DFT (LDA) gives B3P2As (I-4m2) (+0.5% uniaxial strain along [100]) a V/N of 12 Å3/atom.
DFT-PBEsol gives BiAlCa2O6 (Fm-3m, no. 225) (at p = 6 GPa) a V/N of 12 Å3/atom.
DFT-PBE gives Zr2PbCaO6 (P4mm, no. 99) (remark: doubtful) a reciprocal of the direction-averaged inverse hole effective mass of 0.973 m_0.
PET-OMAD-S+D3(BJ) (machine-learned potential) gives BiAsSe2Te (R3m, no. 160) a C44 of 41.44 GPa and a Poisson's ratio (Voigt–Reuss–Hill average) of 0.300.
MACE-MPA-0 (machine-learned potential) gives a sheet of GeBi2Te4 (+1% biaxial strain in its plane) an E_strained − E_unstrained of 1.275 meV/atom and a mean in-plane 2D stress (positive = tensile) of 0.855 N/m.
BLYP predicts that a sheet of Ga4TeSeS2 has a conduction-band effective mass of 0.18 m_0.
DFT-r2SCAN gives rock-salt PbS a reciprocal of the direction-averaged inverse hole effective mass of 0.150 m_0 and a melting point of 1347 K. In the lab, it shows a hole mass of 0.1 m_e (approximate) and a melting point of 1113 °C (galena).
MS2 gives Cd2SeS (P63mc, no. 186) a formation enthalpy of -0.6 eV/atom.
DFT-PBEsol predicts that Ba2TiSnO6 (Fm-3m) (at 9 GPa) has a V/N of 13 Å3/atom.
DFT-PBEsol gives SnSiC2 (P-4m2, no. 115) (-3% (110) biaxial strain) (remark: without LO-TO splitting) a top zone-centre optical mode of 731 1/cm.
DFT-PBEsol gives AlIn2N3 (I-4m2, no. 119) a V/N of 14 Å3/atom.
MACE-MPA-0 (machine-learned potential) gives ZrP2 (Pnma) (+3% uniaxial strain along [010]) a V/N of 17 Å3/atom. Experimentally, unstrained ZrP2 (Pnma) has a volume of 16.69 Å³/atom (diffraction).